When HfMoS₆Sn [P3m1] (at 6 gigapascals) is calculated with rev-vdW-DF2, the calculated energy band gap is 0.0 eV.
When Cd₃SSe₃Zn [P3m1] (-0.75% strain applied along the [11̄00] axis) is calculated with PBE0-1/3, the calculated energy band gap is 2.8 eV.
We ran PBEsol on Cu₂LaO₄ [I4₁/a] and found that its mean atomic volume is 12 A^3/atom.
When HgLi₂S₂Se₂Sn [Fmm2] is calculated with LDA (remark: without LO-TO splitting), the ω_max(Γ) is 451 cm-1.
We ran GFN1-xTB (tight binding) on Ti4CN3 [Cmmm] (-1.6% uniaxial strain along [010]) and found that its E_strained − E_unstrained is 2.121 meV per atom and its uniaxial normal stress (compression negative) is -4.777 GPa.
When In₂O₆SnZn [R3] is calculated with DD-r2SCANH, the calculated energy band gap is 3.7 eV.
We ran r2SCAN+D3(BJ) on IF5 [Cmc21] (remark: doubtful: two programs disagree under rev-vdW-DF2) and found that its reciprocal of the direction-averaged inverse hole effective mass is 1.667 m_e.
When Mg2Pt2ZnIn [P-4m2] is calculated with LDA, the calculated energy band gap is 0.0 eV.
We ran r²SCAN on wolframite-type gallium tantalate (under biaxial strain of +2% in the (010) plane, other dimensions fixed) (remark: doubtful) and found that its reciprocal of the direction-averaged inverse hole effective mass is 3.046 m_e.
We ran PBEsol on stannite-type copper cadmium tin selenide (-1% strain applied along the [100] axis) and found that its calculated energy band gap is 0.0 eV. In the lab, unstrained Cu2CdSnSe4 (I-42m) shows a band gap of 0.98 eV.
When AgAuMo₁₆ [C2/m] (-0.8% strain applied along the [100] axis) is calculated with r²SCAN, the DOS within ~0.4 eV of E_F is 0.816 states/eV per atom, the E_strained − E_unstrained is 0.543 meV per atom and the uniaxial normal stress (compression negative) is -1.219 GPa.
We ran SevenNet-0 (machine-learned potential) on Al₄MnNi₂ [R3̄m] and found that its stiffness matrix element C44 is 37.30 GPa, its Voigt-Reuss-Hill Poisson ratio ν_VRH is 0.345, its longitudinal acoustic velocity (polycrystalline average) is 6.005 km/s, its isotropic aggregate V_S is 2.922 km/s and its θ_D from elastic constants is 411.0 K.
When rhombohedral cadmium metastannate (+1.2% strain applied along the [11̄00] axis) is calculated with HSE06, the mean atomic volume is 13 A^3/atom.
We ran GLLB-SC on C₆H₂F₄O₂ [P2₁/c] ((010) biaxial strain, ε = +2%) and found that its conduction-band effective mass is 0.75 m_e.
We ran PBEsol on CoRhSiTi [Cmmm] ((001) biaxial strain, ε = -1%) and found that its DOS within ~0.4 eV of E_F is 0.671 states/eV per atom, its E_strained − E_unstrained is 3.848 meV per atom and its average in-plane stress (tensile positive) is -4.747 GPa.
When Y3CoZn2 [P4/mmm] (at 3 GPa) is calculated with r²SCAN, the mean atomic volume is 21 A^3/atom.
When CoMo₂Ti [Imm2] (ferromagnetic alignment) is calculated with PBEsol, the net magnetic moment μ is 0.3 μB per atom.
We ran PBEsol on Ca₆Eu [R3̄] ((0001) biaxial strain, ε = +1.2%) (remark: doubtful: the average over energy may be far from the value at the Fermi level itself, and can even change the other way) and found that its DOS within ~0.2 eV of E_F is 1.414 states/eV per atom.
We ran PBEsol on Ag3PO4 [P-43n] (remark: doubtful: the gap is so narrow that the bands may be crossed or inverted) and found that its calculated minimum vertical band gap is 0.182 eV.
We ran SOGGA on GeS₃ [P2₁/m] (keeping the GeSe₃ lattice) (remark: doubtful: the gap is so narrow that the bands may be crossed or inverted) and found that its calculated energy band gap is 0.1 eV. Measurements on unstrained GeS3 (amorphous) find an optical gap of 2.73 eV.
When Cs2KMoF6 [Fm-3m] is calculated with PBEsol+SOC, the largest atomic spin magnetic moment is 2.506 μ_B and the magnitude of the largest atomic orbital magnetic moment is 0.076 μ_B.
When AlGa₂P₃ [F222] is calculated with HSE06 (remark: doubtful: it includes the strain energy of another functional's geometry), the enthalpy of formation is 0.0 eV/atom.
We ran HSE06 on Mn2Sb3 [R-3c] and found that its DOS within ~0.2 eV of E_F is 0.450 states/eV per atom, its spin polarisation in the vicinity of the Fermi level is -10.15 % and its largest atomic spin magnetic moment is 3.522 μ_B.
We ran MACE-MPA-0 (machine-learned potential) on plutonium monoantimonide (PuSb) [Pm3̄m] and found that its enthalpy of formation is -0.7 eV/atom. Experimentally, PuSb (Fm-3m) has a formation enthalpy of -150 kJ/mol (298 K).
When AgBPt [P3̄m1] is calculated with LDA, the calculated energy band gap is 0.0 eV.
When C₃Cl₃N₃ [C2/c] (at 2 gigapascals) is calculated with r2SCAN+D3(BJ) (remark: doubtful), the reciprocal of the direction-averaged inverse hole effective mass is 1.493 m_e.
When As₄LaSc₃Se₄ [Pm] is calculated with HSE06, the unit-cell parameter a is 7.072 Å, the lattice parameter b is 3.776 Å, the c is 9.462 Å, the ρ is 5.845 g/cm3, the nearest-neighbor distance averaged over all atoms is 2.715 Å and the lattice parameter β (conventional cell) is 90.47 deg.
When Os₃Si [Fm3̄m] is calculated with r2SCAN+rVV10, the DOS within ~0.2 eV of E_F is 1.231 states/eV per atom and the ⟨v_F⟩ is 2.934 10⁵ m/s.
When GeTeF6 [R-3] is calculated with PBEsol, the ρ is 3.313 g/cm3, the nearest-neighbor distance averaged over all atoms is 2.100 Å, the unit-cell parameter a is 6.061 Å, the c is 14.85 Å and the mean distance d_avg of the 6 nearest atoms from the Te site is 2.086 Å.
When As₂CoRh [Pmn2₁] is calculated with PBEsol+DMFT, the largest paramagnetic-state d-shell local moment at long times is 0.223 μ_B, the largest equal-time local magnetic moment of any d shell is 1.406 μ_B and the quasiparticle mass renormalization is 1.319.
When rock salt aluminum nitride (+1.5% strain applied along the [001] axis) is calculated with r²SCAN, the conduction-band effective mass is 0.40 m_e.
We ran PBEsol on MoZr₅ [Cmmm] (at 16 gigapascals) and found that its mean atomic volume is 18 A^3/atom.